Formula & Symmetry & System & Theory & Remark & Result & experiment \\
\hline
rock-salt TiN & - & - & DFT-PBE & - & volume 9.6 Å³/atom & volume = 9.51 Å³/atom (diffraction) \\
monoclinic BiBa2SbS6 & C2/m, No. 12 & - & vdW-DF-cx & - & volume 27.4 Å³/atom & - \\
tetragonal Ga2SbBi(110) slab & I-42d, No. 122 & 6.7 Å film & DFT-PBE & - & calculated band gap 0.00 eV & - \\
triclinic GaInAs2 & P1, No. 1 & neutral arsenic vacancy (site 2 of 6), 24-atom cell & DFT-PBEsol & - & calculated gap between filled and empty levels 0.000 eV & - \\
rock-salt PbTe(001) slab & Fm-3m, No. 225 & 9.6 Å film & PET-OMat-S (machine-learned potential) & - & surface energy 0.17 J/m2 & - \\
orthorhombic TiHf2C3(001) slab & Immm, No. 71 & 19.1 Å film & DFT-PBEsol & - & mean distance to the nearest neighbour 2.202 Å; distance between the film's outermost nuclei 17.29 Å; shortest distance between two atoms 2.131 Å & - \\
hexagonal InCsO2 & P63/mmc, No. 194 & - & HSE06@PBE & - & calculated smallest direct gap 3.597 eV & - \\
Ge2P2Te & P-3m1 & - & optB88-vdW & - & density of states within about 0.2 eV of the Fermi level 0.432 states/eV per atom & - \\
Mo2S2SeTe & P3m1 & neutral Se vacancy (site 2 of 2), 36-atom cell, from the pure elements & vdW-DF2 & doubtful: it includes the strain energy of another functional's geometry & formation energy 1.77 eV & - \\
WMo3SeTe7 & P3m1 & - & DFT-PBEsol & doubtful: it includes the strain energy of another functional's geometry & formation energy -0.22 eV/atom & - \\
C & - & substitutional phosphorus in a sheet, 1 in 32 & RPBE & doubtful: it includes the strain energy of another functional's geometry & substitution energy 2.93 eV & - \\
orthorhombic TiHfO4 & Pmma, No. 51 & - & DFT-PBEsol & - & lattice constant a 3.885 Å; lattice constant b 3.872 Å; lattice constant c 10.02 Å; density 6.399 g/cm³; mean distance to the nearest neighbour 1.978 Å; shortest distance between two atoms 1.941 Å & TiHfO4 (Pbcn): density = 7.21 g/cm³ \\
face-centered cubic Zr(001) slab & - & 4.5 Å film & DFT (LDA) & - & density of states within about 0.2 eV of the Fermi level 1.434 states/eV per atom & - \\
rhombohedral AlGaNP & R3m, No. 160 & - & MACE-MPA-0 (machine-learned potential) & - & elastic constant C44 39.64 GPa; Poisson's ratio (Hill average) 0.291; Vickers hardness (empirical estimate) 6.469 GPa; longitudinal speed of sound in a polycrystal 6.271 km/s; transverse speed of sound in a polycrystal 3.402 km/s; elastic Debye temperature 449.5 K & - \\
trigonal CdTe & P3m1, No. 156 & neutral cadmium vacancy, 36-atom cell, Cd-rich & PBEsol+D3(BJ) & doubtful: it includes the strain energy of another functional's geometry & formation energy 2.43 eV & - \\
trigonal Mg3SSe2(11-20) slab & P3m1, No. 156 & 4.1 Å film & PBE0@PBE & - & calculated smallest direct gap 4.526 eV & - \\
AlAs & - & (110)-cut slab, about 14 Å thick & PBE0@PBE & - & ionization potential 6.13 eV & - \\
trigonal Si3Ge5 & P3m1, No. 156 & phosphorus on the germanium site (site 3 of 5), 5% P & DFT-PBEsol & - & calculated gap between filled and empty levels 0.000 eV & - \\
triclinic Cd6Se5Te & P1, No. 1 & neutral selenium vacancy (site 5 of 5), 24-atom cell & MS2 & - & calculated widest gap near the Fermi level 0.995 eV; calculated gap between filled and empty levels 0.995 eV & - \\
trigonal NbV2BC2 & P3m1, No. 156 & - & RPBE & - & density of states within about 0.4 eV of the Fermi level 0.521 states/eV per atom; energy of mixing from V2NbC3 and V2NbB3 in the P-3m1 structure 17.67 meV/atom & - \\
orthorhombic NbScPb2O6 & Amm2, No. 38 & neutral lead vacancy, 30-atom cell & DFT-PBEsol & - & mean outward shift of the defect site's first shell of neighbours 0.234 Å; largest shift of a host atom 0.678 Å & - \\
tetragonal Ge3Sn & P-4m2, No. 115 & - & DFT-PBEsol & - & lattice constant a 4.168 Å; lattice constant c 5.919 Å & - \\
rock-salt MgSe(110) slab & - & 7.8 Å film & hybrid DFT (HSE06) & - & calculated band gap 2.16 eV & bulk MgSe (zinc blende, F-43m): band gap = 4.05 eV (300 K) \\
PbGe2SeTe2 & P3m1 & neutral Te vacancy (6-fold site), 24-atom cell, from the pure elements & DFT (r2SCAN) & - & formation energy 2.13 eV & - \\
triclinic In6Se5S & P1, No. 1 & neutral indium vacancy (site 2 of 6), 36-atom cell & r2SCAN+D3(BJ) & - & mean outward shift of the defect site's first shell of neighbours -0.755 Å; largest shift of a host atom 1.369 Å & - \\
B2 MnNi & - & - & MACE-MPA-0 (machine-learned potential) & - & formation energy -0.07 eV/atom & - \\
TaVRu2 & P4/mmm & (110) surface, 4.1 Å film & DFT-PBE & - & work function 4.45 eV & - \\
CsCl-type CoHf(110) slab & - & 11.0 Å film & DFT-PBEsol & not the ground state & magnetic moment 0.00 μB/atom & - \\
SiO2 & Cc & - & DFT (r2SCAN) & - & volume 15.1 Å³/atom & volume = 14.65 Å³/atom (diffraction) \\
zinc-blende AlN(110) slab & - & 6.2 Å film & PET-MAD-S 1.6 (machine-learned potential) & - & surface energy 2.48 J/m2 & - \\
cubic MgO(110) slab & Fm-3m, No. 225 & 6.0 Å film & DFT-PBE & - & ionization potential 4.73 eV & MgO (Fm-3m): ionisation energy = 6.7 eV (MIES) \\
monoclinic PtSnS4 & C2/m, No. 12 & - & rev-vdW-DF2 & - & calculated band gap 0.69 eV & - \\